crystal  symmetry  case  theory  remark  computed band gap [eV]  measured
WMo2Ge4Si2  Fmm2  (1 0 0) slab, 9.2 Å thick film  HSE  -  0.00  -
MgCd4Te5  R3m  (11-20) surface, 4.6 Å film  HISS  -  3.18  -
CuBiSF2  Cmcm  -  HISS+SOC  -  3.15  -
Hg3S2Se  P3m1  (11-20) slab, 4.2 Å thick film  HSE  -  1.98  -
Au3In3Sn  R-3  (10-11) slab, 13.1 Å thick film  MVS  -  0.00  -
Mg4YPt2  P4_2/mnm  -  GGA-PBEsol  -  0.00  -
ordered Ga0.7Al0.3  C2/m  (1 0 0) slab, 14.8 Å thick film  HSE  -  0.00  -
Bi3PS3  P21/m  (010) surface, 8.1 Å film  N12-SX  -  1.22  -
MgCu2SiSe3Te  Cm  (010) surface, 8.2 Å film  PBEsol+U  -  1.74  -
tetragonal perovskite CsSrCl3  -  (1 0 0) slab, 15.5 Å thick film  r2SCAN+D3(BJ)  -  5.39  -
Ta2WMn  -  slab cut parallel to the (100) plane, thickness ≈ 9 Å, indexed as {110} in the underlying cubic cell, Re substituted for the outermost Mn  v2-sregTM  -  0.00  -
BaYAgIn  Imm2  -  GGA-PBEsol  -  0.00  -
Cs2NiCl5  I4mm  (1 0 0) slab, 10.8 Å thick film  HISS  -  2.05  -
Pd6Au2Ag  C2/m  (1 0 0) slab, 8.4 Å thick film  GGA-PBEsol  -  0.00  -
LaTaN2O  Pmc2_1  -  HISS  -  2.54  LaTaN2O (alloy, C2/m): band gap 1.9 eV (optical measurement)
ZnRhF6  R-3  (10-10) slab, 7.2 Å thick film  HSE  -  1.51  -
TaNbW6  Pmmm  -  HSE  -  0.00  -
TiNiSi2  -  (100) film, about 11 Å thick (on the ordered crystal's own axes), with Ta for the outermost Ti  HSE  -  0.00  -
V5Ru2  C2/m  (1 0 0) slab, 4.6 Å thick film  HISS  -  0.00  -
Mg2LaZn2  I4/mmm  (100) surface, 8.6 Å film  r2SCAN+SOC  -  0.00  -
B1 YS  -  (0 0 1) slab, 8.2 Å thick film  HSE  -  0.00  bulk YS (Fm-3m): band gap 0 eV (a metal, no gap)
ordered Mg0.5Cd0.5S  -  slab cut parallel to the (010) plane, approximately 13 Å thick, with Sn on the outermost Mg sites  GGA-PBEsol  -  0.46  -
MgNb2S4  Pnnm  (100) surface, 8.6 Å film  GGA-PBEsol  -  0.00  -
V2CAs2  R-3m  two-dimensional crystal, 1 monolayer  rVV10  -  0.00  -
TiPdGe  P6_3mc  (10-10) slab, 10.9 Å thick film  GGA-PBEsol  -  0.00  -
Si-III  -  -  r²SCAN  -  0.00  band gap 0.03 eV (far-infrared transmission)
MgNbRuAl  F-43m  -  HSE  -  0.85  -
FeWO4Cl  P4/nmm  -  HSE  not the ground state; doubtful: the k-points may have missed a band edge, or a crossing of bands  3.25  -
YbHg  Pm-3m  -  r2SCAN+SOC  -  0.00  -
ordered CoAl1.5Ga0.5  Pn-3m  -  HSE  -  0.00  -
CaPtZn3  Cmcm  (110) surface, 5.1 Å film  HSE  -  0.00  -
LaTaO4  I4_1/a  (1 0 1) slab, 9.7 Å thick film  HSE  -  5.26  -